{"formula": "tetragonal MgZr3Zn4(314) slab", "sg": "I4/mmm", "xc": "r2SCAN", "surface energy γ [J/m^2]": 1.71}
{"formula": "orthorhombic MgHg2Te3", "sg": "Imm2", "case": "temperature: 300, mass of: Hg, mass: 112.4", "xc": "Boltzmann equation in r2SCAN+rVV10, with Hg's mass set to 112.4", "relative coherence contribution to the lattice thermal conductivity at room temperature (BTE, r2SCAN, one element's mass changed) [%]": 12.00, "four-phonon scattering fraction for heat-carrying modes at room temperature from the Boltzmann transport equation with r2SCAN and an altered atomic mass for one element [%]": 35.0, "κ-weighted median phonon MFP at room temperature with mass substitution on one element (Boltzmann transport, r2SCAN meta-GGA) [nm]": 17.9, "a-axis lattice thermal conductivity κ_lat at room temperature with mass substitution on one element (r2SCAN, phonon BTE) [W/m·K]": 0.90, "b-axis lattice thermal conductivity at room temperature (BTE, r2SCAN) with the atomic mass of one element changed [W/m·K]": 0.70, "lattice thermal conductivity along the c axis at room temperature (BTE, r2SCAN, one element's mass modified) [W/m·K]": 0.86}
{"formula": "pyrochlore Y2Pt2O7", "xc": "r2SCAN", "net magnetization [μB/atom]": 0.00}
{"formula": "orthorhombic Ca3Pd2Ga2(100) slab", "sg": "Pbcm", "xc": "PBEsol", "surface energy γ [J/m^2]": 0.82}
{"formula": "Ni2O3", "sg": "R-3c", "xc": "r2SCAN", "imaginary part of the interband dielectric function averaged over 800–2500 nm": 19.3, "average 700–1350 nm optical absorption per particle volume for a small spherical nanoparticle in water [μm² per μm³]": 13.8, "average 400–700 nm optical absorption per particle volume for a small spherical nanoparticle in water [μm² per μm³]": 18.7}
{"formula": "MgHg4Te5", "sg": "I-4", "case": "temperature: 300", "xc": "HSE06", "κL,c (300 K, BTE, HSE06) [W/m·K]": 0.96}
{"formula": "LaRuGe2", "sg": "P21/m", "case": "(111) surface", "xc": "r2SCAN", "surface energy γ [J/m^2]": 1.09}
{"formula": "rhombohedral AuSiP", "sg": "R3m", "xc": "r2SCAN+rVV10", "volume [Å3/atom]": 20.1}
{"formula": "Sn(SCN)2", "sg": "P-1", "xc": "HSE06", "HSE06 hole complexity factor": 4.0, "smallest principal hole effective mass (HSE06) [m₀]": 0.40, "HSE06 hole effective mass along the heaviest direction [m₀]": 4.64, "smallest HSE06 direct gap between the top two valence bands near the band edge [eV]": 0.02, "assured hole complexity factor calculated with the HSE06 hybrid functional": 3.7, "assured hole density-of-states effective mass (HSE06) [m₀]": 2.23}
{"formula": "tetragonal LaYMn4Si4(102) slab", "sg": "P4/mmm", "xc": "r2SCAN", "surface energy γ [J/m^2]": 1.47}
{"formula": "MgCu2-type lanthanum dialuminide", "xc": "anisotropic Eliashberg theory in PBEsol", "Tc obtained by solving the anisotropic Eliashberg equations [K]": 2.8, "observed": "superconducting temperature = 3.23 K"}
{"formula": "tetragonal Ga2SbP", "sg": "I-42d", "case": "temperature: 300, bands: hse06, carriers: electrons, doping: 19", "xc": "strained cells' stresses (r2SCAN)", "P-wave modulus (AMSET input) [GPa]": 128}
{"formula": "stillwellite-(Ce) (CeSiBO5)", "xc": "r2SCAN+rVV10", "volume [Å3/atom]": 11.2, "observed": "volume = 11.34 Å³/atom (diffraction)"}
{"formula": "La4GeSbTe2", "sg": "P2/m", "xc": "r2SCAN", "B0 [GPa]": 56}
{"formula": "trigonal PbInIO6", "sg": "P312", "xc": "r2SCAN", "modulus of elasticity in shear [GPa]": 37, "modulus of elasticity in tension [GPa]": 98}
{"formula": "tetragonal LiZn2InS4(102) slab", "sg": "I-42m", "xc": "r2SCAN+rVV10", "E_vac − E_VBM [eV]": 6.15}